Au3Ag2Sn (space group #12), -1.2% biaxial strain in the (001) plane; MACE-MPA-0 (machine-learned potential); volume 19.0 Å^3/atom
LaY (space group #160), -1.5% biaxial strain in the (0001) plane; DFT-PBEsol; volume 31.7 Å^3/atom
TaGe (space group #216); DFT-r2SCAN; volume 24.7 Å^3/atom
B3P2As (space group I-4m2), -1% uniaxial strain along [100]; MACE-MPA-0+D3(BJ) (machine-learned potential); volume 12.0 Å^3/atom
Ba2TiTaO6 (space group #123), -3% biaxial strain in the (001) plane; PBE+rVV10L; volume 13.0 Å^3/atom
NiCu2 (space group #225); DFT-PBEsol; volume 13.2 Å^3/atom
rock-salt NbC (space group Fm-3m); r2SCAN+SOC; volume 11.3 Å^3/atom; vs lab value: volume = 11.16 Å³/atom (diffraction)
tetradymite-type Bi2Se2Te, +0.8% uniaxial strain along [11-20]; PBE+D3(BJ); volume 29.9 Å^3/atom; vs lab value: unstrained Bi2Se2Te (R-3m): volume = 29.43 Å³/atom (diffraction)